First-principles data

HSE06+D3(BJ) run on beta-InSe (P63/mmc, No. 194), hafnium replacing indium, 1/16 substitution finished: calculated maximum gap around the Fermi energy = 0.938 eV, calculated HOMO-LUMO gap = 0.000 eV; vs measured: undoped InSe (P63/mmc): band gap 1.34 eV (single crystal, 17 K, optical absorption edge)
HSE06+D3 run on rhombohedral YOCl, nitrogen replacing oxygen, 1/8 substitution finished: calculated maximum gap around the Fermi energy = 2.764 eV, calculated HOMO-LUMO gap = 2.432 eV, net spin magnetic moment per cell = 1 μ_B, largest on-site spin moment = 0.543 μ_B
DD-r2SCANH run on orthorhombic LaSc2BiO6 (Pmm2, No. 25) finished: calculated maximum gap around the Fermi energy = 5.220 eV, calculated HOMO-LUMO gap = 5.220 eV
TPSSh run on InGa6P7 (R3) finished: calculated maximum gap around the Fermi energy = 2.218 eV, calculated HOMO-LUMO gap = 2.218 eV
HSE06+D3(BJ) run on MoOCl4 (I4), Nb substituting for Mo, 1 in 4 finished: calculated maximum gap around the Fermi energy = 1.903 eV, calculated HOMO-LUMO gap = 0.360 eV, net spin magnetic moment per cell = 1 μ_B, largest on-site spin moment = 0.219 μ_B
HSE run on Fe2Ge3 (P-4c2), neutral Fe vacancy (site 3 of 3), 40-atom cell finished: calculated maximum gap around the Fermi energy = 0.359 eV, calculated HOMO-LUMO gap = 0.359 eV
r2SCAN+D3(BJ)-ATM run on KGaPH (P3m1), As substituting for P, 25% As finished: calculated maximum gap around the Fermi energy = 2.171 eV, calculated HOMO-LUMO gap = 2.171 eV
HSE run on SnGe3Te4 (Pm) finished: calculated maximum gap around the Fermi energy = 0.568 eV, calculated HOMO-LUMO gap = 0.568 eV
RS-DDH run on hexagonal LiNbO2 (P63/mmc, No. 194) finished: calculated maximum gap around the Fermi energy = 2.430 eV, calculated HOMO-LUMO gap = 2.430 eV
DSH run on reidite (ZrSiO4) (I41/a) finished: calculated maximum gap around the Fermi energy = 7.301 eV, calculated HOMO-LUMO gap = 7.301 eV; vs measured: ZrSiO4 (I41/amd): band gap 7.1 eV (estimate from synchrotron-excited luminescence spectra)
HSE run on Ge2Bi2S2Te3 (R3m) finished: calculated maximum gap around the Fermi energy = 0.779 eV, calculated HOMO-LUMO gap = 0.779 eV
DD-r2SCANH run on tetragonal Al2TeSe4 (I4/m, No. 87) finished: calculated maximum gap around the Fermi energy = 2.317 eV, calculated HOMO-LUMO gap = 2.317 eV